Calculated properties

Crystal  Space group  System  experiment  Functional  Remark  Result
tetragonal ordered Ge0.1Si0.9  I-4  B_Si center (site 1 of 3), 1 in 27  -  r2SCAN  -  lattice constant a 8.558 Å; lattice constant c 5.389 Å; mean distance from the doped site to its 4 nearest neighbours 2.067 Å; change in volume per atom -3.010 %
A15 Nb3Sn  Pm-3n  neutral Sn-on-Nb antisite, 32-atom cell, Sn-rich  -  PBEsol  -  formation energy -0.10 eV
InGa5Se4S2  -  two-dimensional crystal  -  SevenNet-l3i5 (machine-learned potential)  -  energy of mixing from In3Se2S and Ga3Se2S as such sheets 11.68 meV/atom
cubic NiCuSi  F-43m  neutral V_Si center, 24-atom cell  -  r2SCAN  -  density of states within about 0.4 eV of the Fermi level 0.515 states/eV per atom
cubic HfSiO4  F-43m  Ga_Si center, 1 in 4  -  PBEsol  -  net spin moment of the cell 1 μB; largest spin moment on one atom 0.094 μB
hexagonal LiAg3  P63/mmc  -  -  PBEsol  -  formation energy -0.13 eV per atom
rhombohedral RbSmS2  R-3m  -  volume 28.34 Å³/atom (293 K, diffraction)  MACE-MPA-0 (machine-learned potential)  -  volume 29.1 Å³ per atom
Ge-I  -  (110) slab, 10.1 Å film, hydrogen-capped  -  PBE  -  ionization energy 4.43 eV
Al3VO6  R-3  -  -  PBEsol  -  magnetic moment 0.20 μB per atom
orthorhombic ordered W0.5Mo0.5Si2  Cmme  (110) slab, 3.9 Å film  -  PBE  -  work function 4.85 eV
CdI2-type HfSe2  -  two-dimensional crystal, 3 layers  -  LDA  -  electron affinity 5.39 eV
cubic Ni3RuSi8  Pm-3m  -  -  RPBE  doubtful  density of states within about 0.4 eV of the Fermi level 0.245 states/eV per atom
TiSnS3Se  P3m1  neutral S-on-Sn antisite, 24-atom cell, from the pure elements  -  LDA  doubtful: it includes the strain energy of another functional's geometry  formation energy 1.76 eV
hexagonal MgS  P63mc  (10-10) slab, 10.5 Å film  -  PBE  -  mean distance to the nearest neighbour 2.378 Å; distance between the film's outermost nuclei 10.13 Å; shortest distance between two atoms 2.271 Å
tetragonal Ba2SnO4  I4/mmm  -  volume 16.17 Å³/atom (diffraction)  MACE-MPA-0 (machine-learned potential)  -  volume 17.0 Å³ per atom
GeSiO4  P21/c  (010) surface, 4.4 Å film  -  PBE  -  mean distance to the nearest neighbour 1.752 Å; distance between the film's outermost nuclei 4.061 Å; shortest distance between two atoms 1.711 Å
monoclinic SiP  C2/m  two-dimensional crystal, 2 layers  bulk SiP (Cmc21): band gap 1.71 eV  rVV10  -  theoretical smallest direct gap 1.417 eV
trigonal In2AlP3  P3m1  neutral V_In center (site 1 of 2), 24-atom cell, from the pure elements  -  MACE-MPA-0 (machine-learned potential)  -  formation energy 2.99 eV
hcp Tc  P63/mmc  (10-10) surface, 11.8 Å film  -  PBEsol  -  surface energy 2.90 J/m²
tetragonal ordered Sc0.6In0.4N  I4/mmm  (110) slab, 9.1 Å film  -  PBE  doubtful: it includes the strain energy of another functional's geometry  surface energy 0.83 J/m²
monoclinic ZrO2  P21/c  (001) surface, 8.0 Å film  -  PBE  doubtful: the cells may differ in a second way, such as a distortion that only some of them made, so their differences needn't come from the stated change  mean distance to the nearest neighbour 2.004 Å; distance between the film's outermost nuclei 7.300 Å; shortest distance between two atoms 1.976 Å
tetragonal TiS2  I-42d  (110) slab, 9.5 Å film  -  HSE03  -  electron affinity 5.00 eV
low quartz (SiO2)  -  -  band gap 9.0 eV (quartz, approximate)  revPBE  -  theoretical band gap 5.82 eV
L12 LuGa3  -  (111) slab, 4.8 Å film  -  r2SCAN  -  mean distance to the nearest neighbour 2.671 Å; distance between the film's outermost nuclei 2.584 Å; shortest distance between two atoms 2.617 Å